{"formula": "tetragonal Ni2Sm2Si2I", "sg": "P-4m2, No. 115", "xc": "the Hubbard-I limit (on PBEsol, with multiplets scaled to measurement)", "f-ion valence in the Hubbard-I approximation": 3, "VB → f electron transfer energy in the Hubbard-I limit [eV]": 1.0}
{"formula": "trigonal PrCs2Te2I", "sg": "P-3m1, No. 164", "xc": "the Hubbard-I limit (on PBEsol, with multiplets scaled to measurement)", "f-ion valence in the Hubbard-I approximation": 3, "VB → f electron transfer energy in the Hubbard-I limit [eV]": 2.9}
{"formula": "orthorhombic UGeTe4", "sg": "Cmc2_1, No. 36", "xc": "the Hubbard-I limit (on PBEsol, with multiplets scaled as the lanthanides' are)", "f-ion valence in the Hubbard-I approximation": 4, "VB → f electron transfer energy in the Hubbard-I limit [eV]": 0.5}
{"formula": "Eu3Al2Si3O12", "sg": "Ia-3d", "xc": "the Hubbard-I limit (on PBEsol, with multiplets scaled to measurement)", "f-ion valence in the Hubbard-I approximation": 2}